Q: What does rVV10 give for Ga4TeSeS2 in P3m1 (+1.5% biaxial strain in the (0001) plane, other dimensions held) (remark: without LO-TO splitting)?
A: The top optical phonon is 291 cm⁻¹.

Task: estimate the rigid-ion Morse (force field) result for akimotoite (MgSiO3) in R-3 (+1% uniaxial strain along [0001]) (remark: without LO-TO splitting).
Answer: top optical phonon 910 cm⁻¹
As measured, unstrained MgSiO3 (R-3) has a highest zone-centre phonon of 802 cm⁻¹ (powder, 293 K, Raman spectroscopy).

Q: What does PBE+D3(BJ) give for rhombohedral MoS2 (-0.5% biaxial strain in the (0001) plane) (remark: without LO-TO splitting)?
A: The top optical phonon is 465 cm⁻¹.
Measurements on unstrained MoS2 (P63/mmc) find a highest zone-centre phonon of 470 cm⁻¹ (300 K, infrared reflectivity).

Task: estimate the r2SCAN result for HgY in Pm-3m (-1% biaxial strain in the (001) plane) (remark: without LO-TO splitting).
Answer: top optical phonon 101 cm⁻¹

Task: estimate the Stillinger-Weber (force field) result for Cd2SeS in P-4m2 (+0.75% biaxial strain in the (001) plane) (remark: without LO-TO splitting).
Answer: top optical phonon 367 cm⁻¹

Q: What does MACE-MPA-0 (machine-learned potential) give for wurtzite GaAs in P63mc (+3.6% uniaxial strain along [0001], other dimensions held) (remark: without LO-TO splitting)?
A: The top optical phonon is 237 cm⁻¹.
When GaAs (P63mc) is measured, the highest zone-centre phonon is 267 cm⁻¹ (nanostructure, Raman scattering at room temperature).

Q: What does PBEsol give for Re in P63/mmc (+1% uniaxial strain along [0001]) (remark: without LO-TO splitting)?
A: The top optical phonon is 174 cm⁻¹.

Task: estimate the SevenNet-0 (machine-learned potential) result for MgCuZn2O4 in P-42m (remark: without LO-TO splitting).
Answer: top optical phonon 488 cm⁻¹

Task: estimate the PBEsol result for a 2D slab of Ge2PBr (-1% biaxial strain in its plane) (remark: without LO-TO splitting).
Answer: top optical phonon 374 cm⁻¹

Task: estimate the SevenNet-0 (machine-learned potential) result for rhombohedral Sb in R-3m (+2% biaxial strain in the (0001) plane, other dimensions held) (remark: without LO-TO splitting).
Answer: top optical phonon 131 cm⁻¹
Experiment gives unstrained Sb (A7 (Sb-I), R-3m) a highest zone-centre phonon of 149.8 cm⁻¹ (300 K, Raman spectroscopy).

Q: What does PBE+D3(BJ) give for rhombohedral SbI3 (+1% biaxial strain in the (0001) plane) (remark: without LO-TO splitting)?
A: The top optical phonon is 162 cm⁻¹.
In experiments on unstrained SbI3 (R-3), the highest zone-centre phonon is 177 cm⁻¹ (powder, Au mode, dispersed in Nujol, infrared absorption).

Q: What does PET-MAD-S 1.6 (machine-learned potential) give for NaKI2 in R-3m (-3% biaxial strain in the (0001) plane) (remark: without LO-TO splitting)?
A: The top optical phonon is 161 cm⁻¹.

Task: estimate the Stillinger-Weber (force field) result for Zn2SeTe in P3m1 (remark: without LO-TO splitting).
Answer: top optical phonon 314 cm⁻¹

Task: estimate the GFN1-xTB (tight binding) result for Zr2SeS in Imm2 (remark: without LO-TO splitting).
Answer: top optical phonon 211 cm⁻¹

Task: estimate the PW91 result for PbPdS2 in Imma (remark: without LO-TO splitting).
Answer: top optical phonon 344 cm⁻¹

Q: What does PET-OMat-S (machine-learned potential) give for cuprite-type Ag2O in Pn-3m (at 2 GPa) (remark: without LO-TO splitting)?
A: The top optical phonon is 537 cm⁻¹.
Experiment gives Ag2O (Pn-3m) at ambient pressure a highest zone-centre phonon of 540 cm⁻¹ (powder, 300 K, far-infrared absorption).

Task: estimate the PBEsol result for tetragonal BaTiO3 in P4mm (+1.5% biaxial strain in the (100) plane) (remark: without LO-TO splitting).
Answer: top optical phonon 532 cm⁻¹
When unstrained BaTiO3 (P4mm) is measured, the highest zone-centre phonon is 519 cm⁻¹ (polycrystal, Raman).

Q: What does PBEsol give for Mg3CTe in Pm-3m (+2.4% biaxial strain in the (001) plane) (remark: without LO-TO splitting)?
A: The top optical phonon is 566 cm⁻¹.

Q: What does PBEsol give for rock-salt AgCl (-3% biaxial strain in the (111) plane) (remark: without LO-TO splitting)?
A: The top optical phonon is 142 cm⁻¹.
Experimentally, unstrained AgCl (Fm-3m) has a highest zone-centre phonon of 105 cm⁻¹ (290 K, far-infrared reflection).

Task: estimate the PBEsol result for InGa2As2Sb in Imm2 (+1% biaxial strain in the (001) plane) (remark: without LO-TO splitting).
Answer: top optical phonon 251 cm⁻¹

Q: What does PBE give for RuSi2 in Fm-3m (remark: without LO-TO splitting)?
A: The top optical phonon is 251 cm⁻¹.

Task: estimate the PET-MAD-S 1.6 (machine-learned potential) result for HfTiCN in Cm (remark: without LO-TO splitting).
Answer: top optical phonon 689 cm⁻¹

Task: estimate the PET-OMat-S (machine-learned potential) result for Al4N3P in Amm2 (remark: without LO-TO splitting).
Answer: top optical phonon 648 cm⁻¹

Q: What does PET-MAD-S 1.6 (machine-learned potential) give for In4PAsSb2 in P3m1 (remark: without LO-TO splitting)?
A: The top optical phonon is 302 cm⁻¹.